Simulation summary

tetragonal YOF(100) surface (space group P4/nmm, no. 129), 3.8 Å film | LDA | ionization potential (IP) 6.0 eV
Cu3In2AlO6 (space group C2/m, no. 12) | PBEsol (remark: without LO-TO splitting) | top zone-centre optical mode 689 cm-1
TiWAl6 (space group P4/mmm, no. 123), Fe_W defect, 1 in 4 | r²SCAN | a-axis length 3.802 angstrom | cell parameter along the c axis 8.338 angstrom | mean dopant–neighbour distance over the 12 closest atoms 2.758 angstrom | per-atom volume change ΔV/V0 -0.444 %
ZrNb2CN2(010) surface (space group Immm, no. 71), 9.0 Å film | r²SCAN | avg. NN distance rNN 2.186 angstrom | slab thickness between the outermost nuclei 6.931 angstrom | shortest interatomic distance d_min 2.115 angstrom
GeP, Si_Ge defect (site 3 of 3) in a sheet, 1 in 18 | PBEsol | ionization potential (IP) 5.6 eV
CdMgO2(10-10) surface (space group R-3m, no. 166), 4.5 Å film | HSE03 | computed smallest direct gap 0.215 eV
IrCo2Al(010) surface (space group Immm, no. 71), 6.1 Å film | PET-OMat-S (machine-learned potential) | surface energy per unit area 1.9 J/m^2
Li2BaSi (space group Pmmn, no. 59) | PBE | ΔEf -0.3 eV per atom
MgAlB4(100) surface (space group Immm, no. 71), 4.6 Å film | PET-OMat-S (machine-learned potential) | surface energy per unit area 2.4 J/m^2
AgBiO2(010) surface (space group C2/m, no. 12), 3.5 Å film | HSE06 | computed band gap 3.1 eV
Ga5P4As (space group I-4, no. 82) | PBE | effective mass of electrons 0.08 m₀
rock-salt ZrN(001) surface (space group Fm-3m, no. 225), 11.4 Å film | BLYP | computed band gap 0.0 eV [measured: bulk ZrN (Fm-3m): band gap 0 eV (a metal, no gap)]